BLYP gives Ti6SiAs (Pm-3, No. 200) a density of states N(E) averaged over approximately EF ± 0.2 eV of 1.654 states/eV per atom.
PBEsol predicts that CuScS2 (copper scandium sulfide) (I-42d, No. 122) (remark: without LO-TO splitting) has a maximum zone-center phonon frequency (no LO-TO splitting) of 366 cm-1.
DD-RSH-CAM gives HfSi2GeO8 (Cmmm, No. 65) a calculated bandgap energy of 6.63 eV.
PET-MAD-S 1.6+D3(BJ) (machine-learned potential) predicts that LaFBr2 (P63/mmc, No. 194) (uniaxial [11-20] strain of +1.5%) has an energy relative to the unstrained structure of 1.378 meV/atom and a uniaxial stress (+ tensile, − compressive) of 1.105 GPa.
r²SCAN+rVV10 gives Tl4Cu3AgS4 (thallium copper silver sulfide) (I-42m, No. 121) an effective mass of electrons of 0.31 m0.
DD-r²SCANH predicts that K2MnCl4Br2 (I4/mmm, No. 139) ((001) biaxial strain, ε = +1.2%) has a net spin moment of 0.33 μB per atom.
HSE12 gives Sc2SnTe4 (scandium tin telluride) (Cmmm, No. 65) a volume of 29.7 Å³ per atom.
SevenNet-0+D3(BJ) (machine-learned potential) gives oxygen (P42/mnm, No. 136) (remark: doubtful: it relaxed to a cell whose proportions differ from the given one's by over 8%) a volume of 19.9 Å³ per atom.
r2SCAN predicts that La2Rh3Au (R-3m) has a ρ_calc of 11.15 g cm⁻³, an average nearest-neighbor distance of 2.872 Å, an a of 5.537 Å, a c of 13.18 Å and an average distance from the Au site to its 6 nearest neighbors of 2.717 Å.
As measured, unstrained ZnTe (F-43m) has a volume of 28.08 Å³/atom (diffraction). LDA+SOC gives zinc blende ZnTe (uniaxial [111] strain of +1%) a volume of 27.3 Å³ per atom.
PBEsol predicts that K2NaP (potassium sodium phosphide) (F-43m, No. 216) (remark: doubtful) has a low-frequency dielectric constant of 18.3.
Experiment gives unstrained Rb2CrF5 (Pnma) a volume of 16.11 Å³/atom (diffraction). r2SCAN predicts that Rb2CrF5 (rubidium chromium fluoride) (P4/mmm, No. 123) ((001) biaxial strain, ε = +3%) has a volume of 19.8 Å³ per atom.
As measured, AgGaSe2 (I-42d) has a highest zone-centre phonon of 252 cm⁻¹ (by infrared spectroscopy). PBEsol predicts that AgGaSe2 (P-4m2) (remark: without LO-TO splitting) has a maximum zone-center phonon frequency (no LO-TO splitting) of 259 cm-1.
r²SCAN+rVV10 gives MnF2Cl2 (P2/c, No. 13) (at p = 4.5 GPa) (remark: without LO-TO splitting) a maximum zone-center phonon frequency (no LO-TO splitting) of 591 cm-1.
LDA gives intermetallic Co4Zn (I4/m, No. 87) a density of states N(E) averaged over approximately EF ± 0.2 eV of 1.309 states/eV per atom, a spin polarization P close to the Fermi level of -66.95 % and a maximum local spin moment of 1.441 μB.
LDA gives NbW (Fd-3m) a density of states N(E) averaged over approximately EF ± 0.2 eV of 0.579 states/eV per atom and a mean magnitude of the group velocity on the Fermi surface of 8.159 10⁵ m/s.